{"formula": "chalcopyrite CdGeAs2(110) slab", "sg": "I-42d, #122", "case": "t_film = 6.3 Å", "xc": "HSE06+D3(BJ)", "calculated band gap [eV]": 0.9, "measured": "bulk CdGeAs2 (I-42d): band gap = 0.57 eV"}
{"formula": "Bi2Sb2S3TeSe2", "sg": "Pm, #6", "xc": "HSE06+D3(BJ)", "calculated band gap [eV]": 0.7}
{"formula": "trigonal LiNbO3", "xc": "GW (G₀W₀@PBEsol)", "calculated band gap [eV]": 5.1, "measured": "optical gap = 3.8 eV (single crystal, approximate, absorption edge at 330 nm)"}
{"formula": "CsICl2(11-20) slab", "sg": "R-3m, #166", "case": "t_film = 6.0 Å", "xc": "HSE06@PBE", "calculated band gap [eV]": 3.4}
{"formula": "Bi2Sb2STeSe4", "sg": "Pm, #6", "xc": "PBE+D3(BJ)", "calculated band gap [eV]": 0.3}
{"formula": "GeSiC", "sg": "C2/m, #12", "xc": "DFT (PBE)", "calculated band gap [eV]": 0.0}
{"formula": "rutile-type SiO2", "xc": "DFT (r2SCAN)", "calculated band gap [eV]": 6.5, "measured": "optical gap = 8.75 eV (single crystal, 290 K, optical absorption threshold)"}
{"formula": "B2 CoAl(110) slab", "case": "t_film = 12.0 Å", "xc": "DFT (LDA)", "calculated band gap [eV]": 0.0, "measured": "bulk CoAl (Pm-3m): band gap = 0 eV (metallic, no gap)"}
{"formula": "Zn3STe2(100) slab", "sg": "I-4m2, #119", "case": "t_film = 4.2 Å", "xc": "hybrid DFT (HSE06)", "calculated band gap [eV]": 2.8}
{"formula": "In5GaTe6", "case": "ultrathin sheet", "xc": "AM05", "calculated band gap [eV]": 1.4}
{"formula": "Rh2SbSe8", "sg": "P-1, #2", "xc": "DFT (r2SCAN)", "calculated band gap [eV]": 0.0}
{"formula": "BiTeCl", "sg": "P63mc", "xc": "HSE06@PBE", "calculated band gap [eV]": 1.7, "measured": "band gap = 0.77 eV (an absorption edge that doping may raise slightly, at 5 K, by infrared transmission, on thin flakes)"}
{"formula": "Ge2N2O(010) slab", "sg": "Cc, #9", "case": "t_film = 5.4 Å", "xc": "HSE06@PBE", "calculated band gap [eV]": 3.9}
{"formula": "Y2ScGaAlN5", "sg": "Cm, #8", "xc": "DFT (PBEsol)", "calculated band gap [eV]": 0.9}
{"formula": "GeSi3C(010) slab", "sg": "Cm, #8", "case": "t_film = 5.3 Å", "xc": "DFT (PBEsol)", "calculated band gap [eV]": 0.0}
{"formula": "PtPd2NiSi4", "sg": "Pm", "xc": "DFT (PBE)", "calculated band gap [eV]": 0.0}
{"formula": "chalcopyrite AgInSe2(110) slab", "sg": "I-42d, #122", "case": "t_film = 4.3 Å", "xc": "HSEsol", "calculated band gap [eV]": 2.8, "measured": "bulk AgInSe2 (chalcopyrite, I-42d): band gap = 1.22 eV (300 K, optical absorption)"}
{"formula": "rock-salt PbS(001) slab", "case": "t_film = 12.0 Å", "xc": "hybrid DFT (HSE06)", "calculated band gap [eV]": 1.9, "measured": "bulk PbS (Fm-3m): band gap = 0.4 eV (bulk)"}
{"formula": "SrAlGe(11-20) slab", "sg": "P-6m2, #187", "case": "t_film = 8.7 Å", "xc": "DFT (r2SCAN)", "calculated band gap [eV]": 0.0, "measured": "bulk SrAlGe (P-6m2): band gap = 0 eV (a metal, no gap)"}
{"formula": "MnP(001) slab", "sg": "Pnma, #62", "case": "t_film = 8.7 Å", "xc": "DFT (PBE)", "remark": "doubtful", "calculated band gap [eV]": 0.0, "measured": "bulk MnP (Pnma): band gap = 0 eV (a metal, no gap)"}
{"formula": "FePdSi2", "sg": "P21, #4", "xc": "optB86b-vdW", "calculated band gap [eV]": 0.0}
{"formula": "pyrite-type PdF2(001) slab", "case": "t_film = 10.5 Å", "xc": "DFT (r2SCAN)", "remark": "doubtful: the cells may differ in a second way, such as a distortion that only some of them made, so their differences needn't come from the stated change", "calculated band gap [eV]": 0.6}
{"formula": "BaNbMnAs2(100) slab", "sg": "I-4m2, #119", "case": "t_film = 8.0 Å", "xc": "DFT (PBEsol)", "calculated band gap [eV]": 0.0}
{"formula": "B2 MgSc(110) slab", "case": "t_film = 5.0 Å", "xc": "RPBE", "calculated band gap [eV]": 0.0}
{"formula": "ScInN2", "case": "(100) surface slab, around 10 Å thick, {110} surface in the parent cubic setting", "xc": "DFT (PBEsol)", "calculated band gap [eV]": 0.0}
{"formula": "Ga2SeS", "sg": "C2/m, #12", "case": "ultrathin sheet, 2-layer-thick film", "xc": "HSE06@PBE", "calculated band gap [eV]": 2.5}
{"formula": "Li2CPN", "sg": "Fmm2, #42", "xc": "HSE06@PBE", "calculated band gap [eV]": 2.9}
{"formula": "HfGeSi4N8", "sg": "Pm", "xc": "DFT (PBE)", "calculated band gap [eV]": 2.8}
{"formula": "AlInP6O18", "sg": "P1, #1", "xc": "PBE+D3", "calculated band gap [eV]": 4.7}
{"formula": "CdAlCrS4", "sg": "Imma, #74", "xc": "hybrid DFT (HSE06)", "calculated band gap [eV]": 2.2}
{"formula": "Zr3Al", "case": "(0001) surface slab, ca. 10 Å thick, outermost zirconium exchanged for hafnium", "xc": "DFT (r2SCAN)", "calculated band gap [eV]": 0.0}
{"formula": "cubic CoGe(001) slab", "case": "t_film = 9.1 Å", "xc": "DFT (PBEsol)", "calculated band gap [eV]": 0.0, "measured": "bulk CoGe (P213): band gap = 0 eV (metallic, no gap)"}